| Crystal | Symmetry | measured | Theory | Result |
|---|---|---|---|---|
| CsRb2Sn3Br9 | P-3m1 | - | DFT-PBE | volumetric mass density 3.757 g/cc; average nearest-neighbor distance ⟨dNN⟩ 3.139 angstrom; unit-cell parameter a 8.304 angstrom; cell parameter along the c axis 10.21 angstrom; mean interatomic distance between cesium and its 12 nearest neighbouring atoms 4.180 angstrom; mean interatomic distance between rubidium and its 12 nearest neighbouring atoms 4.152 angstrom |
| ordered Sn0.5Si0.25Ge0.25O2 | Pm | - | DFT-PBE | volumetric mass density 6.040 g/cc; average nearest-neighbor distance ⟨dNN⟩ 1.917 angstrom; unit-cell parameter a 4.555 angstrom; unit-cell parameter b 3.039 angstrom; cell parameter along the c axis 9.257 angstrom; conventional unit-cell parameter β 90.52 ° |
| NaScAg2AsP | P321 | - | DFT-PBE | volumetric mass density 5.604 g/cc; average nearest-neighbor distance ⟨dNN⟩ 2.687 angstrom; unit-cell parameter a 6.886 angstrom; cell parameter along the c axis 8.433 angstrom; mean interatomic distance between arsenic and its 9 nearest neighbouring atoms 2.843 angstrom; mean interatomic distance between phosphorus and its 9 nearest neighbouring atoms 2.813 angstrom |
| Zr3SnC4 | P-43m | - | DFT-PBEsol | volumetric mass density 5.679 g/cc; average nearest-neighbor distance ⟨dNN⟩ 2.184 angstrom; unit-cell parameter a 5.050 angstrom; mean interatomic distance between zirconium and its 4 nearest neighbouring atoms 2.181 angstrom; mean interatomic distance between tin and its 4 nearest neighbouring atoms 2.204 angstrom |
| Fe2AlGaF10 | C2/m | - | DFT-PBE | volumetric mass density 3.708 g/cc; average nearest-neighbor distance ⟨dNN⟩ 1.868 angstrom; unit-cell parameter a 8.457 angstrom; unit-cell parameter b 6.353 angstrom; cell parameter along the c axis 7.383 angstrom; conventional unit-cell parameter β 115.9 ° |
| ordered BaZn0.5Cd0.5OSe | Pm | - | DFT-PBE | volumetric mass density 5.526 g/cc; average nearest-neighbor distance ⟨dNN⟩ 2.360 angstrom; unit-cell parameter b 3.862 angstrom; cell parameter along the c axis 13.91 angstrom; conventional unit-cell parameter β 94.83 °; mean nearest-neighbor distance dNN(Zn) 1.923 angstrom |
| orthorhombic MgSiN2 | - | density = 3140 kg/m³, or 3.14 g/cm³ (ceramic, 300 K), a = 5.271, b = 6.469, c = 4.984 Å (10 K, time-of-flight neutron powder diffraction, on the paper's own axes) | DFT (LDA) | volumetric mass density 3.197 g/cc; average nearest-neighbor distance ⟨dNN⟩ 1.816 angstrom; unit-cell parameter a 5.246 angstrom; unit-cell parameter b 6.421 angstrom; cell parameter along the c axis 4.960 angstrom; mean interatomic distance between silicon and its 4 nearest neighbouring atoms 1.744 angstrom |
| Cs2PbCdBr5Cl | P4/mmm | - | DFT-PBE | volumetric mass density 4.408 g/cc; average nearest-neighbor distance ⟨dNN⟩ 3.063 angstrom; unit-cell parameter a 8.149 angstrom; cell parameter along the c axis 5.789 angstrom; mean interatomic distance between chlorine and its 2 nearest neighbouring atoms 2.894 angstrom; mean interatomic distance between bromine and its 2 nearest neighbouring atoms 2.884 angstrom |